Calculated properties

In experiments on In2O3 (phase not stated), the Young's modulus is 160.03 GPa (film, 298 K, crystallised by plasma bombardment at -800 V bias, on glass, 30 nm indentation depth, nanoindentation). We ran r2SCAN+rVV10 on corundum-type indium sesquioxide and found that its modulus of rigidity is 69 GPa and its elastic modulus is 183 GPa.

When MnCoB3 (Cmcm) is calculated with DFT-r2SCAN, the modulus of rigidity is 164 GPa and the elastic modulus is 402 GPa.

When Cu3TaSe4 (I-42m) is calculated with r2SCAN+rVV10, the modulus of rigidity is 17 GPa and the elastic modulus is 48 GPa.

When MgZnSe2 (Pmn21) is calculated with r2SCAN+rVV10, the calculated density is 4.25 g/cm3, the decomposition energy (negative if stable) is 25 meV/atom and the cohesive energy per atom is 3.35 eV/atom.

We ran DFT-r2SCAN on YZr3Al8 (R3m) and found that its mean atomic volume is 18.2 Å³/atom.

We ran DFT-r2SCAN on ordered TiGa0.5Al0.5 (P4/mmm) and found that its formation energy from the elements is -0.49 eV/atom.

When a (221)-oriented BeSiAsP surface (Cc) is calculated with r2SCAN+rVV10, the γ_surf is 1.31 J m⁻².

When Ag3GeO4 (P-43n) is calculated with DFT-r2SCAN, the modulus of rigidity is 22 GPa and the elastic modulus is 61 GPa.

When Sc3TaOs4 (Im-3m) is calculated with DFT-r2SCAN, the compression modulus is 214 GPa.

When Ho3N2Se (P63/mmc) is calculated with linear response in r2SCAN, the electron-phonon coupling constant λ is 0.25.

When Ag2CdSnSeS3 (Cm) is calculated with DFT-r2SCAN, the high-frequency relative permittivity is 7.41.

Measurements on PtS2 (P-3m1) find a formation enthalpy of -108.8 kJ/mol. When platinum disulphide (R-3m) is calculated with r2SCAN+D4, the formation energy from the elements is -0.44 eV/atom.

We ran Boltzmann equation in r2SCAN+rVV10, with Ag's mass set to 63.5 on AgZn2AlTe4 (I-42m) (temperature: 300, mass of: Ag, mass: 63.5) and found that its share of κ_lat due to interband phonon tunnelling at 300 K (r2SCAN, Boltzmann equation, mass substitution on one element) is 1.55 %, its four-phonon contribution to the total scattering rate of heat-carrying phonons at 300 K with one element's mass modified (BTE, r2SCAN) is 23.6 %, its mean free path above which phonons carry half of the heat at 300 K (Boltzmann transport equation, r²SCAN, altered mass for one element) is 154.3 nm, its lattice thermal conductivity along the a axis at 300 K from the Boltzmann transport equation in r2SCAN with the atomic mass of one element changed is 6.08 W/(m·K), its κl,b (300 K, BTE, r2SCAN, mass substitution on one element) is 6.08 W/(m·K) and its κL along c at 300 K (r2SCAN BTE, mass of one atomic species changed) is 5.69 W/(m·K).

When La3Os2O10 (C2/m) is calculated with DFT-r2SCAN, the magnetization M is 0.00 Bohr magnetons per atom.

We ran DFT-r2SCAN on skutterudite iridium triphosphide and found that its formation energy from the elements is -0.75 eV/atom.

We ran r2SCAN+rVV10 on hexagonal InGaO3 (P63/mmc) and found that its theoretical Kane energy at the minimum direct band gap is 3.14 eV.

When a (01-12)-oriented scandium orthoaluminate surface (R-3) is calculated with DFT-r2SCAN, the ionisation energy is 5.74 eV.

We ran r2SCAN+U, with HSE06's ε∞ on nickel(II) pyrovanadate (P21/c) and found that its highest Γ-point phonon frequency including LO–TO splitting is 1000 1/cm.

We ran DFT-r2SCAN on a (110)-oriented LaIrGe2 surface (Cmcm) and found that its electron work function is 3.19 eV.

Experiment gives Rb2PbO3 (Pnma) a volume of 20.16 Å³/atom (diffraction). We ran DFT-r2SCAN on Rb2PbO3 (Pnma) and found that its mean atomic volume is 20.4 Å³/atom.

We ran DFT-HSE06 on MgAl2GeN4 (I-42m) and found that its theoretical lowest direct bandgap is 4.70 eV.

We ran r2SCAN+rVV10 on Zr4GeTe5 (C2/m) and found that its compression modulus is 57 GPa.

We ran DFT-r2SCAN on rhodium(IV) oxide (Pa-3) and found that its magnetization M is 0.26 Bohr magnetons per atom.

Measurements on Na2SO4 (thenardite, Fddd) find a shear modulus of 22.3 GPa (single crystal, 298 K, isotropic aggregate value). When anhydrous sodium sulfate (Fd-3m) is calculated with DFT-r2SCAN, the modulus of rigidity is 37 GPa and the elastic modulus is 94 GPa.